DFT results

According to DFT (PBE), NaMnCrCl6 [R3] has a formation enthalpy of -1.29 eV atom⁻¹.
According to r2SCAN meta-GGA, V2CP MAX phase [P63/mmc] has a formation enthalpy of -0.78 eV atom⁻¹.
According to r2SCAN meta-GGA, cubic ZrNi3 intermetallic [Pm-3m, cubic] (non-spin-polarized) has a formation enthalpy of -0.39 eV atom⁻¹.
According to DFT (PBEsol), LiHgBO3 [P-1] has a formation enthalpy of -1.63 eV atom⁻¹.
According to DFT (PBE), PbS [Pm] has a formation enthalpy of -0.39 eV atom⁻¹. Experimentally, PbS (galena, Fm-3m) has a formation enthalpy of -98.3 kJ/mol (298.15 K).
According to r2SCAN meta-GGA, Rb2CaFe(CN)6 [Fm-3m] has a formation enthalpy of -0.41 eV atom⁻¹.
At the r²SCAN+rVV10 level, Tl2HgTe4 [I-42d] shows a formation enthalpy of -0.08 eV atom⁻¹.
According to r2SCAN meta-GGA, orthorhombic radium manganese thorium oxide RaMn2ThO6 [Pmc21, orthorhombic] has a formation enthalpy of -2.86 eV atom⁻¹.
According to r²SCAN+rVV10, monoclinic MgCoGa2 intermetallic [P21/c, monoclinic] has a formation enthalpy of -0.22 eV atom⁻¹.
At the DFT (PBE) level, α-yttrium trialuminide shows a formation enthalpy of -0.44 eV atom⁻¹. In experiments on it, the formation enthalpy is -186 kJ/mol, or -0.481 eV per atom (give or take 0.019, at 298 K, by high-temperature Calvet calorimetry).
According to r2SCAN meta-GGA, orthorhombic alumina [Pna21, orthorhombic] has a formation enthalpy of -3.28 eV atom⁻¹. Experimentally, Al2O3 (Pna21) has a formation enthalpy of -1662 kJ/mol (κ, 298.15 K).
According to DFT (PBE), tetragonal LiCa2CuPb5 intermetallic [P4/mmm, tetragonal] has a formation enthalpy of -0.17 eV atom⁻¹.
According to r2SCAN meta-GGA, hexagonal potassium beryllium antimonide KBeSb [P63/mmc, hexagonal] has a formation enthalpy of -0.36 eV atom⁻¹.
According to DFT (PBE), L12 In3Sc has a formation enthalpy of -0.31 eV atom⁻¹.
According to r2SCAN meta-GGA, orthorhombic barium rhodium niobium oxide Ba2RhNbO6 [Cmcm, orthorhombic] has a formation enthalpy of -2.64 eV atom⁻¹.
According to r2SCAN meta-GGA, MnFe3N4 [P-43m] has a formation enthalpy of -0.22 eV atom⁻¹.